LiAlO2 (P41212) by G0W0 from r2SCAN => calculated Eg,dir − Eg (G0W0, no excitonic effects) 0.00 eV
Sr2PdGe2O7 (C2/c), compare: mixture by LDA against the same mixture => LDA decomposition energy (compound minus competing-phase mixture) 35 meV/atom
Co7PdN2 (P4/mmm, tetragonal) by r²SCAN => atomic volume 10 A^3/atom
Eu2(SO4)F2 (C2/c, monoclinic) by r2SCAN+rVV10 => calculated minimum vertical gap between the valence and conduction bands 1.23 eV
Ba2CrOsO6 (P6_3mc, hexagonal), transition: Curie by r2SCAN linear response => Curie-Weiss temperature from linear response -1029 K, magnon band width W_mag (linear-response method) 208 meV
CsReBr2Cl2 (C2/c) by r2SCAN+rVV10 => maximum atomic magnetic moment μ_max 2.33 μB, volume magnetization μ0M 0.00 T, FM stabilisation energy against the most favourable competing order -96.5 meV per magnetic atom
LaI3 (Cmcm, orthorhombic) by HSE => calculated minimum vertical gap between the valence and conduction bands 2.89 eV
CsPbLuF6 (P-1, triclinic) by GGA-PBE => mass density 6.59 g/cm^3, crystal binding energy relative to isolated atoms 4.81 eV per atom
NiNbSe3 (C2/m) by DFT-LDA => E_form -0.6 eV per atom
CsI (R-3, rhombohedral) by GGA-PBE => magnetic moment per atom 0.0 μB/atom
LuRe2 (Fd-3m, cubic) by r²SCAN => mass density 16.89 g/cm^3, energy relative to competing phases 33 meV/atom, crystal binding energy relative to isolated atoms 6.78 eV per atom, D(EF) 0.66 per eV per atom
Li2BaMgAs2 (C2/m, monoclinic), spin-unpolarized by GGA-PBE => atomic volume 23 A^3/atom
Re2OsC (P-3m1) by r²SCAN => E_form 0.1 eV per atom
K5IO6 (C2/m, monoclinic) by r²SCAN => calculated minimum vertical gap between the valence and conduction bands 2.51 eV
LiBaMgAuAs2 (C2/m) by GGA-PBE => E_form -0.8 eV per atom
Ca2Ir3Pt6B6 (P6/mmm, hexagonal) by r²SCAN => E_form -0.5 eV per atom
Pr2Mo4O15 (P-1, triclinic) by r2SCAN+rVV10 => B0 62 GPa
U2O5 (Cmmm, orthorhombic) by r2SCAN+rVV10 => E_form -3.4 eV per atom
Sr2BN2I (R-3m, rhombohedral) by HSE => calculated bandgap energy 3.6 eV
MgMn2Cr2Se6 (R-3, rhombohedral) by r²SCAN => mass density 5.30 g/cm^3, energy relative to competing phases 61 meV/atom, crystal binding energy relative to isolated atoms 3.71 eV per atom
Fe3Se4 (C2/m) by r²SCAN => maximum atomic magnetic moment μ_max 3.27 μB, volume magnetization μ0M 0.00 T, absolute value of the spin polarization at EF 0.0 %, FM stabilisation energy against the most favourable competing order -162 meV per magnetic atom [measured: ordered moment 2.27 μB (monoclinic Cr3S4 type, powder, for Fe, 4.2 K, neutron diffraction), saturation magnetisation 0.101 T (monoclinic, NiAs type with ordered vacancies, single crystal, 90 K, torque)]
NaMn2ScO6 (Pmmn, orthorhombic) by r²SCAN => E_form -2.4 eV per atom
ZnO (F-43m, cubic) by r²SCAN => E_form -1.6 eV per atom [measured: ZnO (wurtzite, P63mc): formation enthalpy -350 kJ/mol (300 K)]
TiNbMo (Pmn2_1, orthorhombic) by r²SCAN => E_form -0.1 eV per atom